First-principles data

Within DFT-PBE, B2 GaCo (Pm-3m, No. 221) is found to have a density of states within about 0.2 eV of the Fermi level of 0.630 states/eV per atom and a mean Fermi velocity of 2.672 10⁵ m/s.
Ge5Si (Imm2, No. 44) (under biaxial strain of +1.5% in the (001) plane) was studied in DFT-r2SCAN (remark: without LO-TO splitting), where its top optical phonon equals 385 cm⁻¹.
Within DFT-PBEsol, Al4ZnCdO8 (F-43m, No. 216) is found to have a Poisson's ratio (Hill average) of 0.316, a longitudinal speed of sound in a polycrystal of 7.874 km/s, a transverse speed of sound in a polycrystal of 4.083 km/s and an elastic Debye temperature of 630.6 K.
Within MACE-MPA-0 (machine-learned potential), BaZnOS (Cmcm) (-3% uniaxial strain along [100], other dimensions held) is found to have an energy relative to the unstrained cell of 7.023 meV/atom and a uniaxial stress, positive in tension of -3.799 GPa.
Within r²SCAN+rVV10, NbTaN2 (Pmmn, No. 59) is found to have a volume of 10.7 Å³ per atom.
Within DFT-PBEsol, VOF (P2_1/c, No. 14) ([001] axis strained uniaxially by +1%) is found to have a lattice constant a of 5.050 Å, a lattice constant b of 4.822 Å, a lattice constant c of 5.037 Å, a density of 4.753 g/cm³, a mean distance to the nearest neighbour of 2.011 Å and a shortest distance from O to its first shell of neighbours of 1.988 Å. As measured, unstrained VOF (rutile, P42/mnm) has a density of 4.46 g/cm³ (directly observed density).
Sr3ZrHf2O9 (P4/mmm) (-0.75% biaxial strain in the (110) plane) was studied in DFT-r2SCAN, where its theoretical band gap equals 4.04 eV.
ZnGdCsSe3 (Cmcm, No. 63) was studied in PBE+U, where its volume equals 31.9 Å³ per atom. In the lab, it shows a volume of 30.14 Å³/atom (153 K, diffraction).
Within r²SCAN+D4, Ga4PAs3 (R3m, No. 160) ((0001) plane strained biaxially by +1%, remaining dimensions unchanged) is found to have a theoretical smallest direct gap of 0.756 eV. As measured, Ga4PAs3 (alloy, F-43m) has a band gap of 1.72 eV (film, photoluminescence).
Within DFT-r2SCAN, Ni2PdCuSn4 (P2/m) is found to have a density of states within about 0.2 eV of the Fermi level of 0.440 states/eV per atom.
Within DFT-PBEsol, cubic SrSnO3 (Pm-3m) (remark: doubtful) is found to have a volume of 13.4 Å³ per atom. Experiment gives SrSnO3 (Pnma) a volume of 13.07 Å³/atom (diffraction).
In3NPAs (P3m1, No. 156) was studied in DFT-PBE, where its energy of formation equals -0.01 eV per atom.
Within DFT-PBE, Nb5Hf3C2N6 (Amm2, No. 38) (under biaxial strain of +2% in the (001) plane) is found to have a density of states within about 0.4 eV of the Fermi level of 0.373 states/eV per atom and a mean in-plane stress, positive in tension of 9.600 GPa.
InLaS3 (P3m1, No. 156) was studied in DFT-PBE, where its energy of formation equals -1.22 eV per atom.
Within DFT-PBE, NbTaC2 (P4/mmm, No. 123) is found to have a lattice constant a of 3.168 Å, a lattice constant c of 4.473 Å, a density of 11.02 g/cm³ and a mean distance to the nearest neighbour of 2.237 Å.
Within MACE-MPA-0 (machine-learned potential), AgLi6BiO6 (R-3m) is found to have an energy of formation of -1.57 eV per atom.